Crystal & Space group & System & Method & Remark & Result & expt. \\
\hline
RbFeO6I & #149 & 10 GPa & PBEsol+U+SOC & - & maximum local spin moment 2.027 μB; largest magnitude of the atomic orbital moment μL 0.005 μB & - \\
zinc-blende ZnSe & F-43m & +1.2% shear strain between [110] and [001] & hybrid DFT (HSE06) & - & average distance from each atom to its closest neighbor 2.463 Å; minimum first-shell distance around Zn 2.463 Å; longest Zn bond length in the first coordination shell 2.472 Å & - \\
MgZrPd2 intermetallic & #65 & ε_biax = +4.5% in the (100) plane & DFT (PBEsol) & - & density of states within about 0.2 eV of the Fermi energy 0.746 states/eV per atom; ΔE vs. the undeformed cell 27.28 meV/atom; average of the two in-plane principal stresses (tension taken as positive) 5.231 GPa & - \\
Pt5Cu7 intermetallic & #65 & - & optB88-vdW & doubtful: it includes the strain energy of another functional's geometry & ΔEf -0.07 eV per atom & - \\
Co4Ag3Al & Cm & spins ferromagnetic & DFT (r2SCAN) & - & lattice parameter a 9.246 Å; b 2.866 Å; c-axis length 8.843 Å; mass density 8.814 g/cc; average distance from each atom to its closest neighbor 2.507 Å; conventional-cell β 109.5 ° & - \\
Mn2MoN (manganese molybdenum nitride) & #160 & ε_biax = -2% in the (11-20) plane & CHGNet 0.3.0 (machine-learned potential) & - & ΔE vs. the undeformed cell 5.877 meV/atom; average of the two in-plane principal stresses (tension taken as positive) -3.952 GPa & - \\
MgFeIr2 & Fm-3m & - & PBEsol+DMFT & - & largest lasting magnetic moment of any d shell in the paramagnetic regime 2.799 μB; max. instantaneous d moment 2.975 μB & - \\
Ti7Ni6 intermetallic & #166 & - & DFT (r2SCAN) & - & lattice parameter a 4.836 Å; c-axis length 25.92 Å; mass density 6.520 g/cc; average distance from each atom to its closest neighbor 2.511 Å; minimum first-shell distance around Ni 2.379 Å; longest Ni bond length in the first coordination shell 2.960 Å & - \\
CuAg3Hg2Si2S8 & #1 & 1 GPa & DFT (r2SCAN) & - & directional harmonic mean hole mass ⟨1/mh*⟩⁻¹ 0.684 m_0 & - \\
Zr2TiPtSe8 (zirconium titanium platinum selenide) & #10 & 2 GPa & r2SCAN+D3(BJ) & - & lattice parameter a 6.218 Å; b 3.681 Å; c-axis length 11.74 Å; mass density 6.534 g/cc; average distance from each atom to its closest neighbor 2.569 Å; minimum first-shell distance around Zr 2.628 Å & - \\
ordered CdSe0.2Te0.8 & #82 & - & WC & doubtful: it includes the strain energy of another functional's geometry & ΔEf -0.41 eV per atom & - \\
LiCdInTe2Se & #1 & ordered, space group P1, 50% unlike pairs & hybrid DFT (HSE06) & - & average volume per atom 31.5 Å3/atom & - \\
PdNiAuIn intermetallic & #47 & - & PET-OMat-S (machine-learned potential) & - & average volume per atom 16.0 Å3/atom & - \\
FeS6F2 & #2 & AFM, alternating (100) planes & MS0 & doubtful: it includes the strain energy of another functional's geometry & ΔE relative to the FM-initialized calculation -3.26 meV per Fe atom & - \\
CoNiPt2 intermetallic & #187 & cell parameters taken from CoNiCu2 & DFT (PBEsol) & - & magnetic moment per atom 0.70 Bohr magnetons per atom & - \\
NiCu3Al8 & C222 & at 12 GPa & TASK & - & density of states within about 0.4 eV of the Fermi energy 0.297 states/eV per atom & - \\
In7Sn5 intermetallic & #25 & - & DFT (r2SCAN) & - & ΔEf 0.10 eV per atom & - \\
Ca2MgRhO6 (calcium magnesium rhodium oxide) & #148 & ε_biax = -1.2% in the (0001) plane & hybrid DFT (HSE06) & not the ground state & magnetic moment per atom 0.30 Bohr magnetons per atom & - \\
TlMgSbBr6 & #149 & - & DFT (PBEsol) & - & ΔEf -1.09 eV per atom & - \\
CsCrSO6 & #149 & - & DFT (PBEsol) & - & average volume per atom 14.3 Å3/atom & - \\
B6O & R-3m & - & MACE-MPA-0 (machine-learned potential) & - & average volume per atom 7.2 Å3/atom & volume 7.34 Å³/atom (diffraction) \\
chalcopyrite ZnSiAs2 & - & ε_biax = -1.2% in the (110) plane & hybrid DFT (HSE06) & - & strain perpendicular to the (110) plane 0.720 % & - \\
RuNiSi (ruthenium nickel silicide) & #129 & cell parameters taken from PtNiSi & DFT (r2SCAN) & - & calculated band gap Eg 0.00 eV & - \\
CuAgC8N6 & #8 & - & rev-vdW-DF2 & - & calculated minimum direct band gap 2.849 eV & - \\
PbGe8C7 & #156 & - & r2SCAN+rVV10 & - & ΔEf 0.81 eV per atom & - \\
CaOF & C2/m & +1.2% biaxial strain in the (001) plane & r2SCAN+rVV10 & - & ΔE vs. the undeformed cell 1.727 meV/atom; average of the two in-plane principal stresses (tension taken as positive) 1.761 GPa & - \\
corundum-type V2O3 & R-3c & -1% biaxial strain in the (11-20) plane & MS-B86bl & - & average volume per atom 10.2 Å3/atom & unstrained V2O3 (R-3c): volume 9.86 Å³/atom (diffraction) \\
Mg2ZnBN3 & #194 & - & DFT-LDA & - & directional harmonic mean hole mass ⟨1/mh*⟩⁻¹ 0.479 m_0 & - \\
TaP (tantalum phosphide) & #63 & ε_biax = +2% in the (001) plane & DFT (r2SCAN) & - & reflectivity at 589 nm 47.81 %; index of refraction n for 589 nm light 3.488; index of refraction n for 193 nm light 2.241; extinction coefficient k at 193 nm 2.438 & - \\
MnScSb2 (manganese scandium antimonide) & #164 & - & hybrid DFT (HSE06) & - & magnetic moment per atom 1.03 Bohr magnetons per atom & - \\
K2NaLaF6 (potassium sodium lanthanum fluoride) & #124 & - & PET-MAD-S 1.6 (machine-learned potential) & - & highest Γ-point phonon frequency of the simulation cell 512.7 cm-1; energy relative to the I4/m ordering 54.10 meV/atom & - \\
HfV4Mo intermetallic & #65 & - & DFT (r2SCAN) & - & density of states within about 0.2 eV of the Fermi energy 1.146 states/eV per atom; G_Hill 61.34 GPa; Hill-averaged Young's modulus 164.8 GPa; ν_VRH 0.344; longitudinal wave speed cL in a polycrystal 5.414 km/s; S-wave velocity of the polycrystalline material 2.642 km/s & - \\